DFT results

At the r²SCAN level, FeAgO4 (space group I-4) (biaxially strained by -0.8% in the (100) plane) shows a lattice constant c of 4.503 Å, a density of 4.567 g/cm³, a mean distance to the nearest neighbour of 1.716 Å, a shortest distance from Fe to its first shell of neighbours of 1.640 Å and a longest distance from Fe to its first shell of neighbours of 1.640 Å. According to r²SCAN, MoRu2Ni (space group P4/mmm) (-0.8% axial strain in the [100] direction) has a lattice constant c of 3.668 Å, a density of 11.20 g/cm³, a mean distance to the nearest neighbour of 2.634 Å, a shortest distance from Mo to its first shell of neighbours of 2.634 Å, a longest distance from Mo to its first shell of neighbours of 2.686 Å and a mean transverse strain of 0.254 %. According to r²SCAN, Ba5Sn (space group P4/mmm) (remark: doubtful: two programs disagree under PBEsol) has a lattice constant c of 17.92 Å. According to r²SCAN+D3(BJ), RuBi4Br2 (space group I4/m) has a lattice constant c of 6.784 Å, a mean distance to the nearest neighbour of 2.864 Å, a shortest distance from Ru to its first shell of neighbours of 2.769 Å and a longest distance from Ru to its first shell of neighbours of 2.902 Å. According to r²SCAN, Mo4AlRuN2 (space group P-6m2) (-1% axial strain in the [11-20] direction) has a lattice constant c of 14.63 Å, a density of 8.911 g/cm³, a mean distance to the nearest neighbour of 2.302 Å, a shortest distance from N to its first shell of neighbours of 2.136 Å, a longest distance from N to its first shell of neighbours of 2.192 Å and a mean transverse strain of 0.367 %. At the r²SCAN level, LaRh2O6 (space group P-31m) (+1.2% biaxial strain in the (10-10) plane) shows a lattice constant c of 5.199 Å, a density of 6.034 g/cm³, a mean distance to the nearest neighbour of 2.019 Å, a shortest distance from La to its first shell of neighbours of 2.437 Å, a longest distance from La to its first shell of neighbours of 2.455 Å and a strain normal to the (10-10) plane of -1.290 %. At the GGA-PBEsol level, Cu2Sb-type MnAlGe (+1% axial strain in the [100] direction) shows a lattice constant c of 5.820 Å, a density of 5.932 g/cm³, a mean distance to the nearest neighbour of 2.500 Å, a shortest distance from Ge to its first shell of neighbours of 2.491 Å, a longest distance from Ge to its first shell of neighbours of 2.729 Å and a mean transverse strain of -0.351 %. Measurements on unstrained MnAlGe (P4/nmm) find c = 5.933 Å. Measurements on unstrained MnAlGe (tetragonal, P4/nmm) find a density of 5.65 g/cm³. At the GGA-PBEsol level, Mn3Co3Ni2 (space group Immm) (remark: doubtful) shows a lattice constant c of 15.40 Å. According to r²SCAN+rVV10, CO2 (space group P4_2/mnm) (at 2 gigapascals) has a lattice constant c of 4.506 Å, a density of 2.040 g/cm³, a mean distance to the nearest neighbour of 1.159 Å, a shortest distance from C to its first shell of neighbours of 1.159 Å and a longest distance from C to its first shell of neighbours of 1.159 Å. In experiments on CO2 (solid, Pa-3) at ambient pressure, the density is 1.53 g/cm³. According to r²SCAN, Hf3Ni3Ge2Si (space group P-62m) (biaxially strained by +1.2% in the (10-10) plane) has a lattice constant c of 3.821 Å, a density of 10.86 g/cm³, a mean distance to the nearest neighbour of 2.522 Å, a shortest distance from Ni to its first shell of neighbours of 2.435 Å, a longest distance from Ni to its first shell of neighbours of 3.031 Å and a strain normal to the (10-10) plane of -1.205 %. At the r²SCAN level, BaNiPdP4 (space group I-4m2) (-1.5% uniaxial strain along [100]) shows a lattice constant c of 5.911 Å, a density of 5.405 g/cm³, a mean distance to the nearest neighbour of 2.392 Å, a shortest distance from Ba to its first shell of neighbours of 3.274 Å, a longest distance from Ba to its first shell of neighbours of 3.782 Å and a mean transverse strain of 0.782 %. According to r²SCAN, La4Ti3O12 (space group R-3) (biaxially strained by -2% in the (11-20) plane) has a lattice constant c of 25.68 Å, a density of 6.484 g/cm³, a mean distance to the nearest neighbour of 2.012 Å, a shortest distance from O to its first shell of neighbours of 1.853 Å, a longest distance from O to its first shell of neighbours of 2.108 Å and a strain normal to the (11-20) plane of 1.444 %. When unstrained La4Ti3O12 (12R, R-3) is measured, a = 5.551, c = 26.178 Å. At the r²SCAN level, LaCuPb (space group P63mc) (-1.5% biaxial strain in the (10-10) plane) shows a lattice constant c of 7.869 Å, a density of 9.074 g/cm³, a mean distance to the nearest neighbour of 2.871 Å, a shortest distance from Cu to its first shell of neighbours of 2.762 Å, a longest distance from Cu to its first shell of neighbours of 3.325 Å and a strain normal to the (10-10) plane of 1.193 %. At the r²SCAN level, NbS (space group P-6m2) (+1% biaxial strain in the (10-10) plane) shows a lattice constant c of 3.346 Å, a density of 6.557 g/cm³, a mean distance to the nearest neighbour of 2.532 Å, a shortest distance from Nb to its first shell of neighbours of 2.532 Å, a longest distance from Nb to its first shell of neighbours of 2.541 Å and a strain normal to the (10-10) plane of -0.755 %. When unstrained NbS (P-6m2) is measured, a = 3.35, c = 3.2 Å (diffraction). According to r²SCAN, CrCo2PdN (space group P4/mmm) (+0.8% uniaxial strain along [001]) (remark: doubtful: two programs disagree under PBEsol) has a lattice constant c of 3.966 Å, a shortest distance from Cr to its first shell of neighbours of 1.983 Å and a longest distance from Cr to its first shell of neighbours of 1.983 Å. According to r²SCAN, InBi (space group P4/nmm) (biaxially strained by -3.6% in the (100) plane) has a lattice constant c of 5.120 Å, a density of 8.851 g/cm³, a mean distance to the nearest neighbour of 3.061 Å, a shortest distance from Bi to its first shell of neighbours of 3.061 Å, a longest distance from Bi to its first shell of neighbours of 3.098 Å and a strain normal to the (100) plane of 3.677 %. In experiments on unstrained InBi (P4/nmm), a = 5.015, c = 4.781 Å.